DFT results

crystal; symmetry; case; theory; remark; result; lab value
RbSnP; P3m1; -; DFT-PBEsol; -; lowest Γ-point phonon frequency excluding acoustic modes (imaginary reported as negative) 70.56 1/cm; -
Ru2Ir; P6_3/mmc; -; WC; -; DOS within ~0.2 eV of E_F 0.813 states/eV per atom; -
MgO2; Pa-3; +3% uniaxial strain along [001]; WC; -; "elastic strain energy 5.319 meV atom⁻¹; uniaxial tensile stress (negative in compression) 5.697 GPa"; -
ScZnPO; P4/nmm; -; DFT-PBEsol; -; bulk modulus 95 GPa; -
Y2CrN; C2/m; -; PBEsol+DMFT; -; "largest persistent d-electron local moment in the paramagnet 4.734 μB; largest instantaneous d-shell magnetic moment 4.767 μB"; -
WMo2STe3Se2; Cm; +3% (001) biaxial strain; r2SCAN+rVV10; without LO-TO splitting; highest-frequency Γ mode without LO–TO splitting 361 1/cm; -
InGa2AsSb2; P3m1; -4.5% (10-10) biaxial strain; hybrid DFT (HSE06); -; lowest Γ-point phonon frequency excluding acoustic modes (imaginary reported as negative) 29.78 1/cm; -
Heusler HfPd2Sn; Fm-3m; -; r2SCAN-L; -; ΔH_f -0.6 eV atom⁻¹; -
InN (indium nitride); F-43m; +1.6% (001) biaxial strain; vdW-DF2; -; cell volume per atom 17 Å³ per atom; unstrained InN (P63mc): volume = 15.39 Å³/atom (diffraction)
SrMg2PtGa; I4mm; -; DFT-PBEsol; -; ρ × λ parallel to the c axis 11.95 10⁻¹⁶ Ω m²; -
RbNiSbF6; P3; -; hybrid DFT (HSE06); -; maximum local spin moment 1.783 μB; -
Rh10ZnCd; I4/mmm; -; SOGGA; -; "DOS within ~0.4 eV of E_F 1.197 states/eV per atom; E_mix (ref. Rh5Zn and Rh5Cd, both P4/mmm) 10.24 meV atom⁻¹"; -
Ba2CdF6; Immm; -; HSE06+BSE; -; "E_b^exc of the direct-exciton ground state 1.439 eV; optical gap (lowest bright exciton) 5.713 eV; refractive index at λ = 589 nm from the Bethe–Salpeter equation 1.612"; -
Ba2SiS2Se2; P2_1/m; -; DFT-PBEsol; -; "average high-frequency dielectric constant 5.468; static refractive index n(0) averaged over directions 2.338"; -
GaAl3N3P; Cm; +3% (010) biaxial strain; hybrid DFT (HSE06); -; cell volume per atom 13 Å³ per atom; -
ordered Sc0.75In0.25N; Pmmm; -; revPBE0; -; calculated lowest direct band-gap energy E_dir 2.566 eV; -